PBEsol gives trigonal AlGeO₃ (P3̄1m, trigonal) a bulk modulus of 137 GPa.
HSE06 gives tetragonal Zr-Ga-Tl compound ZrGaTl₂ (I4/mmm, tetragonal) a formation energy of -0.10 eV per atom.
HSE06 predicts that orthorhombic Ta-Nb-Ru compound TaNbRu₂ (Imma, orthorhombic) has a computed band gap of 0.00 eV.
PBEsol gives monoclinic copper aluminum sulfide CuAlS₂ (C2, monoclinic) a shear modulus (Hill average) of 14.42 GPa, a Young's modulus (Hill average) of 37.43 GPa, a Poisson's ratio (Hill average) of 0.298, a longitudinal speed of sound in a polycrystal of 3.966 km/s and a transverse speed of sound in a polycrystal of 2.128 km/s.
r2SCAN predicts that rhombohedral SnSiGe₂ (R3m, rhombohedral) ((0001) in-plane biaxial strain of +3%, no out-of-plane cell relaxation) has a density of states within about 0.2 eV of the Fermi level of 0.040 states/eV per atom, an energy relative to the unstrained cell of 20.47 meV/atom and a mean in-plane stress, positive in tension of 4.242 GPa.
PET-MAD-S 1.6 (machine-learned potential) gives trigonal gallium aluminum nitride GaAl₃N₄ (P3m1, trigonal) (uniaxially strained by +1.2% along [0001]) a volume of 10.7 Å³ per atom.
PBEsol gives the calcium oxide CaO (+3% [110] uniaxial strain, lateral dimensions fixed) (remark: without LO-TO splitting) a highest zone-center phonon of 278 cm⁻¹. As measured, unstrained CaO (Fm-3m) has a highest zone-centre phonon of 311 cm⁻¹.
TASK predicts that monoclinic BF₂ (P2₁/c, monoclinic) has a computed band gap of 6.62 eV.
sX-LDA predicts that rhombohedral rubidium lithium antimonide RbLi₂Sb (R3̄m, rhombohedral) has a computed smallest direct gap of 0.769 eV.
PBEsol gives cubic Ti-Cu compound TiCu₃ (Fm3̄m, cubic) (remark: without LO-TO splitting) a highest zone-center phonon of 274 cm⁻¹.
PET-OMat-S (machine-learned potential) gives tetragonal potassium sodium lithium telluride K₂NaLiTe₂ (P4̄m2, tetragonal) a lowest optical phonon at the zone centre (negative if imaginary) of 55.99 cm⁻¹.
HSE06 gives Ba2SrMn2O8 (R-3m) a density of 5.071 g/cm³, a mean distance to the nearest neighbour of 1.877 Å, a lattice constant a of 5.686 Å, a lattice constant c of 21.06 Å, a mean distance from Ba to its 6 nearest neighbours of 2.816 Å and a mean distance from Sr to its 6 nearest neighbours of 2.654 Å.
LDA gives orthorhombic ZrTa₃Si₂Ge₂Te₄ (Fmm2, orthorhombic) a formation energy of -0.46 eV per atom.
r²SCAN+D3(BJ) gives trigonal Ta₂Sn₂S₇Se (P3m1, trigonal) (+1.5% [112̄0] uniaxial strain, lateral dimensions fixed) a lowest optical phonon at the zone centre (negative if imaginary) of 16.95 cm⁻¹.
PBEsol gives tetragonal Li-Ag-Cu compound Li₂AgCu₂ (I4/mmm, tetragonal) a volume of 13.0 Å³ per atom.
r²SCAN+D3(BJ)-ATM predicts that orthorhombic LaScO₃ (uniaxially strained by +2.4% along [010]) has a static dielectric constant of 30.9. Experiment gives unstrained LaScO3 (Pnma) a static permittivity of 30 (298 K).
MACE-MPA-0 (machine-learned potential) predicts that tetragonal V-Ir-Ga compound VIrGa (I4mm, tetragonal) has an elastic constant C44 of 88.73 GPa, a Poisson's ratio (Hill average) of 0.297, a longitudinal speed of sound in a polycrystal of 4.877 km/s, a transverse speed of sound in a polycrystal of 2.621 km/s and an elastic Debye temperature of 361.4 K.
HLE17 predicts that trigonal barium calcium sulfide BaCa₂S₃ (P3̄m1, trigonal) has a computed smallest direct gap of 3.498 eV.
SevenNet-0 (machine-learned potential) predicts that orthorhombic SrYAgSeTe₂ (Cmcm, orthorhombic) has a formation energy of -1.34 eV per atom.
r2SCAN predicts that cubic Nb-Rh-Co compound NbRhCo₄ (F4̄3m, cubic) has a magnetic moment of 1.21 μB per atom.
PBEsol gives tetragonal calcium gold gallium germanide CaAu₂GaGe (I4mm, tetragonal) a resistivity times mean free path, ρλ (along c) of 12.18 10⁻¹⁶ Ω m².
PET-OMat-S (machine-learned potential) gives orthorhombic Ni-Au-Cu-Sn compound NiAu₂CuSn₂ (Immm, orthorhombic) (uniaxially strained by +0.75% along [001]) (remark: without LO-TO splitting) a highest zone-center phonon of 178 cm⁻¹.
PBEsol gives tetragonal Ag-Rh-Co-Al compound AgRhCo₄Al₆ (I4/mmm, tetragonal) a density of states within about 0.4 eV of the Fermi level of 0.443 states/eV per atom, a shear modulus (Hill average) of 97.42 GPa, a Young's modulus (Hill average) of 247.8 GPa, a highest zone-centre vibration of the computed cell of 386.9 cm⁻¹, an energy of mixing from RhCo2Al3 and AgCo2Al3 in the P4/mmm structure of 23.82 meV/atom and a Poisson's ratio (Hill average) of 0.272.
PBEsol predicts that orthorhombic As₂Te₅ (Fdd2, orthorhombic) has a computed smallest direct gap of 0.687 eV.
r2SCAN predicts that tetragonal Fr₂WOCl₅ (I4mm, tetragonal) ((001) plane strained biaxially by +2%) (remark: without LO-TO splitting) has a highest zone-center phonon of 974 cm⁻¹.
r2SCAN gives monoclinic K₂S₂O₅ (P2₁/m, monoclinic) a mean electronic relative permittivity of 2.393 and a long-wavelength refractive index (mean over directions) of 1.547.
PBEsol+U predicts that orthorhombic gallium vanadium oxide GaVO₄ (Cmcm, orthorhombic) has an electron effective mass of 3.06 electron masses.
PET-OMat-S (machine-learned potential) gives hexagonal Ni₂Si a formation energy of -0.50 eV per atom. When Ni2Si (anti-PbCl2 type, low-temperature form, Pnma) is measured, the formation enthalpy is -132 kJ/mol (298 K).
vdW-DF3-opt1 gives tetragonal copper scandium aluminum selenide Cu₂ScAlSe₄ (I4̄2m, tetragonal) ((001) plane strained biaxially by +1%) a volume of 22.6 Å³ per atom.
r2SCAN predicts that monoclinic Mg-Co-Zn-In compound Mg₂CoZn₂In (C2/m, monoclinic) has a volume of 16.6 Å³ per atom.
r2SCAN predicts that monoclinic In₃P₂Sb (Cm, monoclinic) has a mean distance from Sb to its 4 nearest neighbours of 2.764 Å.
PBEsol gives rhombohedral lead iridium fluoride PbIrF₆ (R3̄, rhombohedral) a lattice constant c of 15.31 Å, a density of 6.553 g/cm³ and a mean distance to the nearest neighbour of 2.005 Å.